Within DFT (LDA), hexagonal CuAl (#187) (-1.5% uniaxial strain along [0001]) is found to have a lowest Γ-point phonon frequency excluding acoustic modes (imaginary reported as negative) of 191.1 cm-1.
monoclinic ordered In$_{0.75}$Ga$_{0.25}$P (#8) (+1.5% biaxial strain in the (001) plane, other dimensions held) was studied in DFT-r2SCAN, where its hole effective mass (harmonic mean over directions) equals 0.187 m0.
Within DFT-PBE, a sheet of germanium(II) selenide (GeSe) is found to have a hole effective mass (harmonic mean over directions) of 0.202 m0.
cubic calcium titanium trioxide (#221) was studied in PET-OMAD-S (machine-learned potential) (remark: without LO-TO splitting), where its maximum zone-center phonon frequency (no LO-TO splitting) equals 574 cm-1.
rhombohedral KBiO$_{2}$ (#166) was studied in MACE-MPA-0 (machine-learned potential), where its bulk modulus equals 67 GPa.
trigonal Nb$_{3}$VSe$_{8}$ (#156) (+3.38% shear strain between [0001] and [1-100]) was studied in PBE+D3(BJ), where its magnetization M equals 0.09 μB/atom.
orthorhombic Ca$_{2}$FePtAs$_{2}$ (#26) was studied in DFT-PBE, where its a equals 4.388 Å, its lattice parameter b equals 8.624 Å and its unit-cell parameter c equals 6.718 Å.
BaClBr (P4/nmm) was studied in HSE06@PBE, where its calculated lowest direct bandgap equals 5.553 eV.
Within MACE-MPA-0 (machine-learned potential), trigonal BaAuInAs$_{2}$ (#156) (+1.5% uniaxial strain along [0001]) is found to have a strain energy of 0.769 meV per atom and an axial stress under uniaxial loading (tensile positive) of 0.576 GPa.
Within DFT-PBE, orthorhombic MnFeCoPd (#38) (-3% biaxial strain in the (001) plane) is found to have a density of states N(E) averaged over approximately E$_{F}$ ± 0.2 eV of 0.841 states/eV per atom, a spin polarisation in the vicinity of the Fermi level of -58.17 %, a maximum spin magnetic moment on a single atom of 3.497 μ_B, a strain energy of 24.00 meV per atom and an average in-plane stress (tensile positive) of -10.18 GPa.
Within DFT-PBEsol, MgVPCl (P4/mmm) (-2.25% biaxial strain in the (001) plane) is found to have a maximum spin magnetic moment on a single atom of 2.468 μ_B.
Within DFT-PBE, CuAu-ordered Ga2AsP (P-4m2) is found to have an average volume per atom of 22.2 Å³/atom.
monoclinic GaAsP$_{2}$Se$_{6}$ (#4) (-1% biaxial strain in the (100) plane) was studied in DFT-PBEsol, where its calculated band gap equals 0.38 eV.
Within r2SCAN+D4, hexagonal HgIn$_{5}$ (#187) is found to have a calculated band gap of 0.00 eV.
Within LAK, tetragonal LaTiO$_{2}$Se (#123) is found to have a calculated band gap of 0.00 eV.
Within DFT-r2SCAN, rhombohedral HfNbCN (#160) (-1.5% uniaxial strain along [1-100]) is found to have an a of 3.149 Å, a unit-cell parameter c of 15.77 Å, a crystal density of 10.84 g cm⁻³, a mean distance to the closest neighbouring atom of 2.225 Å, a shortest bond length from N to its first coordination sphere of 2.253 Å and a first-shell N bond distance (max.) of 2.290 Å.
rhombohedral ordered MgSe$_{0.5}$Te$_{0.5}$ (#160) was studied in PET-OMat-S (machine-learned potential), where its C$_{44}$ equals 11.05 GPa, its ν$_{H}$ equals 0.349, its polycrystalline P-wave velocity equals 4.049 km/s, its speed of sound (shear waves, polycrystal) equals 1.949 km/s and its Debye temperature from elastic constants equals 208.5 K.
Within revPBE, PtCdC2 (P4/nmm) is found to have a calculated band gap of 0.00 eV.
Within DFT-PBEsol, triclinic Mn$_{3}$OF$_{5}$ (#2) (+4.5% biaxial strain in the (001) plane, other dimensions held) (remark: not the ground state) is found to have a density of states N(E) averaged over approximately E$_{F}$ ± 0.4 eV of 0.178 states/eV per atom, a spin polarisation in the vicinity of the Fermi level of 99.99 %, a maximum spin magnetic moment on a single atom of 4.154 μ_B, a strain energy of 34.26 meV per atom and an average in-plane stress (tensile positive) of 8.752 GPa.
Mo3ReS8 (P-6m2) was studied in rev-vdW-DF2 (remark: doubtful: it includes the strain energy of another functional's geometry), where its formation enthalpy equals -0.90 eV atom⁻¹.
Sc2FeO3S (P-6m2) (spins ferromagnetic) was studied in DFT-PBEsol, where its a equals 3.315 Å, its unit-cell parameter c equals 10.49 Å, its crystal density equals 3.755 g cm⁻³ and its mean distance to the closest neighbouring atom equals 2.079 Å.
cubic Ba$_{4}$Bi$_{3}$ (#220) was studied in vdW-DF-C09 (remark: doubtful: the average over energy may be far from the value at the Fermi level itself, and can even change the other way), where its density of states N(E) averaged over approximately E$_{F}$ ± 0.4 eV equals 0.604 states/eV per atom.
orthorhombic ordered Hf$_{0.25}$Zr$_{0.25}$Ti$_{0.5}$O$_{2}$ (#21) was studied in DFT-PBEsol, where its average volume per atom equals 12.7 Å³/atom.
A sheet of stannous selenide (SnSe) was studied in revPBE, where its calculated lowest direct bandgap equals 1.155 eV.
BaSc2SnO6 (P4/mmm) was studied in DFT-PBEsol, where its density of states N(E) averaged over approximately E$_{F}$ ± 0.2 eV equals 0.703 states/eV per atom.
Within DFT-PBE, rhombohedral RuCoNi$_{2}$ (#166) is found to have a magnetization M of 0.64 μB/atom.
Within r2SCAN+D3(BJ)-ATM, a sheet of BiSbTe2Se (remark: doubtful) is found to have a CBM depth below vacuum of 4.69 eV.
chalcopyrite magnesium silicon nitride was studied in DFT-PBEsol (remark: without LO-TO splitting), where its maximum zone-center phonon frequency (no LO-TO splitting) equals 866 cm-1. In the lab, MgSiN2 (wurtzite-derived orthorhombic, Pna21) shows a highest zone-centre phonon of 1026 cm⁻¹ (powder, Raman).
trigonal ordered CdS$_{0.375}$Te$_{0.625}$ (#156) (+1% uniaxial strain along [0001]) was studied in DFT-PBEsol, where its a equals 4.401 Å, its unit-cell parameter c equals 29.21 Å, its crystal density equals 5.536 g cm⁻³, its mean distance to the closest neighbouring atom equals 2.654 Å, its shortest bond length from Te to its first coordination sphere equals 2.770 Å and its first-shell Te bond distance (max.) equals 2.831 Å.
Within SevenNet-0 (machine-learned potential), Pb2ZrNbO6 (P4/mmm) (+2% biaxial strain in the (001) plane) is found to have an average volume per atom of 14.8 Å³/atom.
tetragonal Li$_{4}$SrSe$_{2}$I$_{2}$ (#123) (-1% uniaxial strain along [110]) was studied in RPBE, where its hole effective mass (harmonic mean over directions) equals 0.787 m0, its strain energy equals 0.185 meV per atom and its axial stress under uniaxial loading (tensile positive) equals -0.373 GPa.
Within rigid-ion Morse (force field), ZnNi3O4 (R-3m) (+1% biaxial strain in the (0001) plane) is found to have an average volume per atom of 9.3 Å³/atom.